DFT (PBEsol) predicts that monoclinic Ga<sub>5</sub>PAs<sub>4</sub> (Cm, no. 8) has a mean atomic volume of 22.1 Å^3/atom.

PET-MAD-S 1.6 (machine-learned potential) gives trigonal Pb<sub>2</sub>GeSn (P3m1, no. 156) a mean atomic volume of 35.3 Å^3/atom.

TPSS predicts that Cu3Au-type Ni<sub>3</sub>Pt (at 2 gigapascals) has a mean atomic volume of 11.8 Å^3/atom.

GFN1-xTB (tight binding) gives trigonal SnSi<sub>7</sub>C<sub>8</sub> (P3m1, no. 156) (+0.8% equibiaxial strain in (0001)) a mean atomic volume of 11.7 Å^3/atom.

GFN1-xTB (tight binding) predicts that monoclinic W<sub>3</sub>NbS<sub>4</sub>Se<sub>4</sub> (Pm, no. 6) has a mean atomic volume of 17.6 Å^3/atom.

PET-OMat-S (machine-learned potential) gives Pt6GaPb (P4/mmm) (+1% biaxial strain parallel to (100)) a mean atomic volume of 16.6 Å^3/atom.

GFN1-xTB (tight binding) gives Sn (Pm-3m) (started as Pm-3m) a mean atomic volume of 24.4 Å^3/atom. In experiments on Sn (I41/amd), the volume is 27.06 Å³/atom (298 K, diffraction).

DFT (PBEsol) gives trigonal Ge<sub>3</sub>Si<sub>5</sub>C<sub>4</sub> (P3m1, no. 156) a mean atomic volume of 14.2 Å^3/atom.

DFT (PBEsol) predicts that tetragonal InGa<sub>2</sub>YN<sub>4</sub> (I-4m2, no. 119) has a mean atomic volume of 11.6 Å^3/atom.

DFT (PBE) predicts that monoclinic NbTiVO<sub>6</sub> (Cm, no. 8) has a mean atomic volume of 11.7 Å^3/atom.

PBE+D3(BJ) predicts that trigonal GaIn<sub>3</sub>Se<sub>4</sub> (P3m1, no. 156) has a mean atomic volume of 28.2 Å^3/atom.

DFT (r2SCAN) predicts that orthorhombic WCoP (Pnma, no. 62) (at 3 gigapascals) has a mean atomic volume of 11.8 Å^3/atom.

PET-OMat-S (machine-learned potential) predicts that tetragonal Pb<sub>4</sub>AuRh (I422, no. 97) has a mean atomic volume of 24.7 Å^3/atom.

MACE-MPA-0 (machine-learned potential) gives hexagonal Pd<sub>4</sub>GeSi (P-6, no. 174) (-2.25% equibiaxial strain in (0001)) a mean atomic volume of 14.8 Å^3/atom.

vdW-DF predicts that rhombohedral aluminium carbide (R-3m, no. 166) has a mean atomic volume of 12.0 Å^3/atom. In experiments on Al4C3 (R-3m), the volume is 11.42 Å³/atom (diffraction).

PBE+D3(BJ) gives NbW3S8 (P-6m2) (-3% biaxial strain in the (0001) plane) a mean atomic volume of 16.8 Å^3/atom.

MACE-MPA-0 (machine-learned potential) gives trigonal Mo<sub>2</sub>Si<sub>3</sub>C<sub>5</sub> (P3m1, no. 156) a mean atomic volume of 11.4 Å^3/atom.

PET-OMAD-S (machine-learned potential) predicts that monoclinic Rb<sub>4</sub>Si<sub>2</sub>GeCS<sub>2</sub> (Cm, no. 8) has a mean atomic volume of 27.2 Å^3/atom.

DFT (r2SCAN) predicts that trigonal CaMg<sub>2</sub>N<sub>2</sub> (calcium magnesium nitride) (P-3m1, no. 164) has a mean atomic volume of 13.1 Å^3/atom.

SevenNet-0+D3(BJ) (machine-learned potential) gives monoclinic Nb<sub>4</sub>Na<sub>2</sub>O<sub>11</sub> (C2/m, no. 12) a mean atomic volume of 14.7 Å^3/atom. As measured, Nb4Na2O11 (C2/c) has a volume of 12.01 Å³/atom (diffraction).

DFT (r2SCAN) gives rhombohedral ZrSnO<sub>3</sub> (R3m, no. 160) (-1% equibiaxial strain in (0001)) a mean atomic volume of 14.5 Å^3/atom.

PBE+U gives monoclinic WNbCo<sub>2</sub>O<sub>8</sub> (C2/m, no. 12) a mean atomic volume of 13.0 Å^3/atom.

MACE-MPA-0 (machine-learned potential) predicts that rhombohedral Zn<sub>2</sub>Cd<sub>3</sub>O<sub>5</sub> (R-3m, no. 166) has a mean atomic volume of 12.2 Å^3/atom.

MACE-MPA-0 (machine-learned potential) predicts that LiF (lithium fluoride) (-0.5% [001] uniaxial strain) has a mean atomic volume of 8.6 Å^3/atom. In experiments on unstrained LiF (Fm-3m), the volume is 8.17 Å³/atom (diffraction).

DFT-LDA gives orthorhombic In<sub>4</sub>NAs<sub>3</sub> (Pmm2, no. 25) (-1% equibiaxial strain in (010)) a mean atomic volume of 23.4 Å^3/atom.

DFT (PBE) predicts that cubic SnAlPbLaO<sub>6</sub> (F-43m, no. 216) has a mean atomic volume of 12.5 Å^3/atom.

PET-OMat-S+D3(BJ) (machine-learned potential) gives TiZr2O6 (Immm) (at 10 GPa) a mean atomic volume of 10.0 Å^3/atom.

DFT (PBE) predicts that trigonal HfTiCrN<sub>3</sub> (P3m1, no. 156) (+2% equibiaxial strain in (0001)) has a mean atomic volume of 10.2 Å^3/atom.

PET-OMat-S (machine-learned potential) predicts that Zr3Nb2WN6 (Cmmm) has a mean atomic volume of 11.4 Å^3/atom.

EAM (force field) gives tetragonal CuNiTi (I4mm, no. 107) (-1% [110] uniaxial strain) (remark: doubtful: it relaxed to a cell whose proportions differ from the given one's by over 8%) a mean atomic volume of 13.5 Å^3/atom.

DFT (PBEsol) gives rock-salt tin monotelluride (Fm-3m, no. 225) a mean atomic volume of 31.0 Å^3/atom. Experimentally, it has a volume of 31.55 Å³/atom (diffraction).

MACE-MPA-0 (machine-learned potential) gives half-Heusler IrMnSb (F-43m) (+0.75% biaxial strain in the (111) plane) a mean atomic volume of 19.2 Å^3/atom.